Crystal & Symmetry & System & Functional & Remark & Result & lab value \\
\hline
Y$_2$Sc$_2$GaN$_5$ & I4/mmm & - & PET-OMAD-S (machine-learned potential) & - & elastic stiffness constant C$_{44}$ 114.0 GPa; ν$_{VRH}$ 0.216; aggregate compressional wave velocity V$_P$ 7.835 km/s; polycrystalline transverse sound velocity 4.716 km/s; Debye temperature (elastic) 672.9 K & - \\
SnGeC14 & P-4m2 & - & SevenNet-l3i5 (machine-learned potential) & - & elastic stiffness constant C$_{44}$ 231.7 GPa & - \\
MgAuSn & F$\bar{4}$3m & on the lattice of MgCuSn & DFT (PBE) & - & elastic stiffness constant C$_{44}$ 36.26 GPa; ν$_{VRH}$ 0.380; aggregate compressional wave velocity V$_P$ 4.227 km/s; polycrystalline transverse sound velocity 1.862 km/s; Debye temperature (elastic) 229.3 K & - \\
PtPd2NiGe2 & P-4m2 & - & MACE-MPA-0 (machine-learned potential) & - & elastic stiffness constant C$_{44}$ 28.13 GPa; ν$_{VRH}$ 0.404; aggregate compressional wave velocity V$_P$ 4.304 km/s; polycrystalline transverse sound velocity 1.727 km/s; Debye temperature (elastic) 236.0 K & - \\
ordered Si$_{0.5}$Sn$_{0.5}$ & P$\bar{3}$m1 & - & PET-OMAD-S (machine-learned potential) & - & elastic stiffness constant C$_{44}$ 21.96 GPa & - \\
Pt & Fm-3m & - & DFT-LDA & - & elastic stiffness constant C$_{44}$ 100.1 GPa; ν$_{VRH}$ 0.395; aggregate compressional wave velocity V$_P$ 4.288 km/s; polycrystalline transverse sound velocity 1.789 km/s; Debye temperature (elastic) 245.5 K & C44 = 73.4 GPa (single crystal, 300 K, inelastic X-ray scattering), Poisson's ratio = 0.387 (annealed), longitudinal speed of sound = 3.96 km/s (298 K), transverse speed of sound = 1730 m/s (293 K), Debye temperature = 240 K (compiled low-temperature limit) \\
Sr$_2$ZrTaO$_6$ & P4/mmm & - & SevenNet-0 (machine-learned potential) & - & elastic stiffness constant C$_{44}$ 51.13 GPa; ν$_{VRH}$ 0.306; aggregate compressional wave velocity V$_P$ 6.324 km/s; polycrystalline transverse sound velocity 3.346 km/s; Debye temperature (elastic) 460.5 K & - \\
GeHfO2S & P4/mmm & - & SevenNet-0 (machine-learned potential) & - & elastic stiffness constant C$_{44}$ 19.14 GPa; ν$_{VRH}$ 0.314 & - \\
PdPt$_5$GeSi$_5$ & Pmm2 & - & MACE-MPA-0 (machine-learned potential) & - & elastic stiffness constant C$_{44}$ 64.35 GPa; ν$_{VRH}$ 0.337; aggregate compressional wave velocity V$_P$ 4.659 km/s; polycrystalline transverse sound velocity 2.310 km/s; Debye temperature (elastic) 315.3 K & - \\
L12 Ni3Pt & Pm-3m & - & DFT (PBEsol) & - & elastic stiffness constant C$_{44}$ 142.7 GPa; maximum site-projected spin moment 0.752 Bohr magnetons & - \\
ordered YIn$_{0.5}$Ga$_{0.5}$O$_3$ & P$\bar{6}$m2 & - & SevenNet-0+D3(BJ) (machine-learned potential) & - & elastic stiffness constant C$_{44}$ 72.63 GPa & - \\
Al3As2Sb & P3m1 & - & PET-OMat-S (machine-learned potential) & - & elastic stiffness constant C$_{44}$ 30.28 GPa; ν$_{VRH}$ 0.258; hardness (Vickers, empirical estimate) 5.128 GPa; aggregate compressional wave velocity V$_P$ 5.239 km/s; polycrystalline transverse sound velocity 2.990 km/s; Debye temperature (elastic) 335.3 K & - \\
PtFe$_3$SiS$_2$ & R$\bar{3}$m & - & PET-OMat-S (machine-learned potential) & doubtful: it relaxed to a cell whose proportions differ from the given one's by over 8% & elastic stiffness constant C$_{44}$ 74.23 GPa & - \\
NaBr & Fm$\bar{3}$m & on the lattice of AgBr & DFT-LDA & - & elastic stiffness constant C$_{44}$ 10.59 GPa; ν$_{VRH}$ 0.312; aggregate compressional wave velocity V$_P$ 4.169 km/s; polycrystalline transverse sound velocity 2.180 km/s; Debye temperature (elastic) 259.9 K & unstrained NaBr (Fm-3m): C44 = 10.7 GPa (4.2 K); unstrained NaBr (NaCl structure, Fm-3m): Debye temperature = 224 K (298 K, from elastic constants); unstrained NaBr (cubic, Fm-3m): Poisson's ratio = 0.26 (polycrystal, 293 K); unstrained NaBr (rock salt, Fm-3m): longitudinal speed of sound = 3.355 km/s (295 K, Hill average of single-crystal elastic constants, ultrasonic pulse), transverse speed of sound = 1.928 km/s (298 K, Hill average of single-crystal elastic constants, ultrasonic pulse) \\
PdNi & P4/nmm & - & PET-OMat-S (machine-learned potential) & - & elastic stiffness constant C$_{44}$ 102.6 GPa; ν$_{VRH}$ 0.339; aggregate compressional wave velocity V$_P$ 5.032 km/s; polycrystalline transverse sound velocity 2.482 km/s; Debye temperature (elastic) 351.9 K & - \\
GaAl$_2$Bi$_3$ & P3m1 & on the lattice of GaAl2Sb3 & DFT (PBEsol) & - & elastic stiffness constant C$_{44}$ 19.27 GPa & - \\
GaInAsBi & P3m1 & - & MACE-MPA-0 (machine-learned potential) & - & elastic stiffness constant C$_{44}$ 14.42 GPa; ν$_{VRH}$ 0.333; aggregate compressional wave velocity V$_P$ 3.207 km/s; polycrystalline transverse sound velocity 1.605 km/s; Debye temperature (elastic) 169.8 K & - \\
W$_2$NiAl$_5$ & P4/mmm & - & EAM (force field) & - & elastic stiffness constant C$_{44}$ 46.36 GPa; ν$_{VRH}$ 0.403 & - \\
ordered Hg$_{0.25}$Cd$_{0.75}$S$_{0.5}$Se$_{0.5}$ & P3m1 & - & Stillinger-Weber (force field) & - & elastic stiffness constant C$_{44}$ 29.07 GPa; ν$_{VRH}$ 0.271; aggregate compressional wave velocity V$_P$ 4.107 km/s; polycrystalline transverse sound velocity 2.302 km/s; Debye temperature (elastic) 256.5 K & - \\
MnRuSn$_4$ & I422 & - & SevenNet-0 (machine-learned potential) & - & elastic stiffness constant C$_{44}$ 7.42 GPa; ν$_{VRH}$ 0.411; aggregate compressional wave velocity V$_P$ 3.244 km/s; polycrystalline transverse sound velocity 1.260 km/s; Debye temperature (elastic) 155.5 K & - \\
NbAs & I4$_1$md & - & DFT (PBE) & - & elastic stiffness constant C$_{44}$ 80.21 GPa & - \\
MoSnS4 & P-6m2 & - & DFT-LDA & doubtful: the cell is unstable against strain in DFT & elastic stiffness constant C$_{44}$ 5.84 GPa; ν$_{VRH}$ 0.315 & - \\
ordered ZrCoSb$_{0.75}$P$_{0.25}$ & P$\bar{4}$3m & - & DFT (PBE) & - & elastic stiffness constant C$_{44}$ 66.63 GPa; ν$_{VRH}$ 0.267; aggregate compressional wave velocity V$_P$ 5.651 km/s; polycrystalline transverse sound velocity 3.185 km/s; Debye temperature (elastic) 402.0 K & - \\
TiMoN$_2$ & P$\bar{3}$m1 & - & MACE-MPA-0 (machine-learned potential) & - & elastic stiffness constant C$_{44}$ 136.7 GPa; ν$_{VRH}$ 0.302; aggregate compressional wave velocity V$_P$ 8.977 km/s; polycrystalline transverse sound velocity 4.784 km/s; Debye temperature (elastic) 740.7 K & - \\
MnTa2Fe & P4/mmm & - & SevenNet-l3i5 (machine-learned potential) & - & elastic stiffness constant C$_{44}$ 27.98 GPa; ν$_{VRH}$ 0.430; aggregate compressional wave velocity V$_P$ 4.358 km/s; polycrystalline transverse sound velocity 1.530 km/s; Debye temperature (elastic) 214.5 K & - \\
Al$_2$NP & P3m1 & - & PET-OMat-S (machine-learned potential) & - & elastic stiffness constant C$_{44}$ 53.13 GPa; ν$_{VRH}$ 0.278; hardness (Vickers, empirical estimate) 8.882 GPa; aggregate compressional wave velocity V$_P$ 8.426 km/s; polycrystalline transverse sound velocity 4.673 km/s; Debye temperature (elastic) 624.9 K & - \\
Pb$_2$CGe & P3m1 & - & PET-MAD-S 1.6 (machine-learned potential) & - & elastic stiffness constant C$_{44}$ 22.15 GPa & - \\
Hg$_2$ZnSe$_3$ & I$\bar{4}$m2 & - & PET-OMat-S+D3(BJ) (machine-learned potential) & - & elastic stiffness constant C$_{44}$ 24.74 GPa; ν$_{VRH}$ 0.355; aggregate compressional wave velocity V$_P$ 3.211 km/s; polycrystalline transverse sound velocity 1.522 km/s; Debye temperature (elastic) 169.7 K & - \\
Rb4PtPd & R-3m & - & PET-OMat-S (machine-learned potential) & - & elastic stiffness constant C$_{44}$ 5.73 GPa; ν$_{VRH}$ 0.337; aggregate compressional wave velocity V$_P$ 2.072 km/s; polycrystalline transverse sound velocity 1.027 km/s; Debye temperature (elastic) 97.16 K & - \\
HfN & Fm$\bar{3}$m & on the lattice of TiN & PW91 & - & elastic stiffness constant C$_{44}$ 141.4 GPa; ν$_{VRH}$ 0.309; aggregate compressional wave velocity V$_P$ 7.437 km/s; polycrystalline transverse sound velocity 3.909 km/s; Debye temperature (elastic) 611.3 K & unstrained HfN (B1, Fm-3m): Debye temperature = 421 K (calorimetric, computed per mole of metal atoms, not per mole of all atoms, low-temperature specific heat); unstrained HfN (cubic, Fm-3m): Poisson's ratio = 0.25 \\
face-centered cubic Ti & - & - & DFT (PBE) & - & elastic stiffness constant C$_{44}$ 57.27 GPa; ν$_{VRH}$ 0.366; aggregate compressional wave velocity V$_P$ 5.750 km/s; polycrystalline transverse sound velocity 2.642 km/s; Debye temperature (elastic) 341.7 K & Ti (P63/mmc): transverse speed of sound = 3182 m/s (293 K); Ti (hcp, P63/mmc): Poisson's ratio = 0.33, longitudinal speed of sound = 6260 m/s, or 6.26 km/s; Ti (α, P63/mmc): Debye temperature = 420 K (calorimetric) \\
ZnAg$_3$ & Pm$\bar{3}$m & - & DFT (PBE) & - & elastic stiffness constant C$_{44}$ 41.82 GPa; ν$_{VRH}$ 0.363; aggregate compressional wave velocity V$_P$ 3.661 km/s; polycrystalline transverse sound velocity 1.697 km/s; Debye temperature (elastic) 220.9 K & - \\